Computed values

ThOHI (R-3m) / vdW-DF2 / bulk modulus 37 GPa
LiCaRuGa<sub>3</sub> (R3m), biaxially strained by +0.75% in the (0001) plane / DFT-PBEsol / volume 17 Å³ per atom
Ba2SrWO6 (C2/m) / PET-OMAD-S+D3(BJ) (machine-learned potential) / volume 15 Å³ per atom
BaRh2P2 (I4/mmm) / hybrid DFT (HSE06) / density of states within about 0.2 eV of the Fermi level 0.439 states/eV per atom
Fr<sub>6</sub>H<sub>2</sub>BrCl<sub>3</sub> (Cm) / DFT (r2SCAN) / highest zone-centre vibration of the computed cell 546.2 cm⁻¹ / energy of mixing from Fr3HCl2 and Fr3HBr2 in the P-3m1 structure 1.240 meV/atom
SbNbO<sub>4</sub> (Cmc2<sub>1</sub>) / hybrid DFT (HSE06) / highest zone-centre vibration of the computed cell 912.1 cm⁻¹
VO<sub>3</sub> (R-3m) / DFT (r2SCAN) (remark: doubtful) / mean distance to the nearest neighbour 1.835 Å / mean distance from the V site to its 6 nearest neighbours 1.835 Å
hexagonal Sb<sub>2</sub>Te (P-3m1), biaxially strained by +3% in the (0001) plane / DFT (LDA) (remark: without LO-TO splitting) / highest zone-center phonon frequency 158 cm⁻¹ [experiment: Sb2Te (P-3m1): highest zone-centre phonon 162 cm⁻¹ (film, Raman at room temperature)]
L21 VRu<sub>2</sub>Si, under 7.5 GPa pressure / hybrid DFT (HSE06) (remark: not the ground state) / calculated band gap 0.0 eV
ZnSc<sub>2</sub>SnN<sub>4</sub> (I-4) / hybrid DFT (HSE06) / lattice constant a 4.805 Å / lattice constant c 9.666 Å / density 4.910 g/cm³ / mean distance to the nearest neighbour 2.076 Å
Hg4SSeTe2 (P-42m) / DFT-PBEsol (remark: without LO-TO splitting) / highest zone-center phonon frequency 225 cm⁻¹
InGa5N5As (P3m1) / DFT-PBEsol / lowest optical phonon at the zone centre (negative if imaginary) 42.51 cm⁻¹
Si<sub>5</sub>C<sub>2</sub>Ge<sub>3</sub> (R3m), under 2 GPa pressure / hybrid DFT (HSE06) / density of states within about 0.2 eV of the Fermi level 0.078 states/eV per atom
YRu2GeSi (I4mm), +3% biaxial strain in the (001) plane, other dimensions held / HSE12+SOC / energy relative to the unstrained cell 36.30 meV/atom / mean in-plane stress, positive in tension 10.80 GPa
CaGaH5 (P21), +2% biaxial strain in the (001) plane / DFT (r2SCAN) / lowest optical phonon at the zone centre (negative if imaginary) 59.16 cm⁻¹
ZrPtS<sub>3</sub>Te (P3m1), biaxially strained by +1% in the (0001) plane / HSEsol+SOC / calculated band gap 0.5 eV